Simulation summary

## Li4AuF5 (R-3m)
DFT-PBE results
average volume per atom: 10 A^3/atom

## Sn2Ca2SrBa (Pmn2_1, No. 31), +3.6% shear strain between [001] and [100]
DFT-PBEsol results
remark: doubtful: the gap is so narrow that the bands may be inverted
direction-averaged hole mass mh (harmonic mean): 0.372 mₑ

## NaCl-type CeO
DFT-PBEsol results
average volume per atom: 15 A^3/atom

## Zn2STe (P-4m2, No. 115), -2% biaxial strain in the (001) plane
DFT-PBEsol results
ΔE vs. the undeformed cell: 5.369 meV per atom
average in-plane stress (σxx + σyy)/2 (tensile > 0): -1.695 GPa

## rock-salt LaAs, at 4 GPa
DFT (r2SCAN) results
remark: doubtful
near-Fermi-level density of states (DOS, window half-width ≈ 0.2 eV): 0.049 states/eV per atom

## Ga3Al2As3Bi2 (R3m, No. 160), on the lattice of Ga3Al2Sb3Bi2
DFT-PBEsol results
average nearest-neighbor distance ⟨dNN⟩: 2.611 Å
mean bond length between the As site and its 4 nearest neighbours: 2.628 Å

## wurtzite AlSb (P63mc)
DFT-PBE results
average volume per atom: 30 A^3/atom
experiment: AlSb (F-43m): volume 28.86 Å³/atom (diffraction)

## ZnV2O6 (C2), +1% uniaxial strain along [001]
DFT-PBE results
calculated band gap Eg: 2.5 eV
experiment: ZnV2O6 (C2): optical gap 2.09 eV (from a Tauc plot for an indirect gap, at an unstated temperature, by diffuse reflectance, on a powder)

## Mg5S3Se2 (R3m)
PET-MAD-S 1.6 (machine-learned potential) results
elastic constant C44: 16.88 GPa
Poisson's ratio (Hill): 0.335
polycrystalline P-wave velocity: 5.540 km s⁻¹
shear sound speed (polycrystalline): 2.760 km s⁻¹
Debye temperature from elastic constants: 319.1 K

## CrTe2 (Pa-3, No. 205)
DFT (LDA) results
near-Fermi-level density of states (DOS, window half-width ≈ 0.4 eV): 0.629 states/eV per atom
maximum local spin moment: 2.491 μB

## CdSiNSb (P3m1, No. 156), -0.75% uniaxial strain along [1-100]
DFT-PBE results
remark: without LO-TO splitting
highest Γ-point phonon frequency: 836 cm^-1

## ZnCdTe2 (P-4m2, No. 115), -2% biaxial strain in the (001) plane
DFT-PBE results
lattice parameter along the a axis: 4.419 Å
cell length c: 6.592 Å
volumetric mass density: 5.585 g/cm3
average nearest-neighbor distance ⟨dNN⟩: 2.719 Å
minimum first-shell distance around Cd: 2.837 Å
maximum distance from Cd to its first-shell neighbors: 2.837 Å

## MnBiO2S (P4mm, No. 99)
r²SCAN+rVV10 results
total magnetic moment per atom: 0.8 μB per atom

## KBBF (Be2KBO3F2), -1.5% biaxial strain in the (0001) plane
PET-MAD-S 1.6 (machine-learned potential) results
average volume per atom: 12 A^3/atom
experiment: unstrained Be2KBO3F2 (R32): volume 11.78 Å³/atom (diffraction)

## In4P3As (Cm, No. 8), +0.5% biaxial strain in the (010) plane
GFN1-xTB (tight binding) results
average volume per atom: 27 A^3/atom

## Li2Zn2PAs (R3m), +3.6% biaxial strain in the (0001) plane
HSE06@PBE results
calculated lowest direct band-gap energy E_dir: 1.273 eV

## Nb4TaP5 (P-6m2, No. 187), -1% biaxial strain in the (0001) plane
DFT-PBEsol results
perpendicular strain ε⊥ along the (0001) normal: 0.691 %

## LaGeAlTiO6 (F-43m, No. 216)
DFT (LDA) results
heat of formation: -3.0 eV atom⁻¹

## Sn2CuAu3 (Immm, No. 71)
DFT-PBE results
remark: doubtful: it relaxed to a cell whose proportions differ from the given one's by over 8%
heat of formation: -0.1 eV atom⁻¹

## SnMoS2Te2 (Imm2, No. 44)
SevenNet-l3i5 (machine-learned potential) results
Hill-averaged shear modulus GH: 6.44 GPa
isotropic Young's modulus in the Voigt–Reuss–Hill (VRH) scheme: 17.06 GPa
Poisson's ratio (Hill): 0.324
polycrystalline P-wave velocity: 2.189 km s⁻¹
shear sound speed (polycrystalline): 1.116 km s⁻¹
Debye temperature from elastic constants: 121.8 K

## In2B2N3P (Cm, No. 8)
MACE-MPA-0 (machine-learned potential) results
remark: doubtful: it relaxed to a cell whose proportions differ from the given one's by over 8%
average volume per atom: 12 A^3/atom

## TiZrHf2S8 (P2/m, No. 10)
PET-OMAD-S+D3(BJ) (machine-learned potential) results
average volume per atom: 19 A^3/atom

## LiCu3Sn2 (P-3m1)
DFT-PBE results
average volume per atom: 19 A^3/atom

## Ti2ZrHfO8 (P-4m2, No. 115), -1.6% biaxial strain in the (110) plane
PET-OMAD-S (machine-learned potential) results
ΔE vs. the undeformed cell: 3.941 meV per atom
average in-plane stress (σxx + σyy)/2 (tensile > 0): -3.105 GPa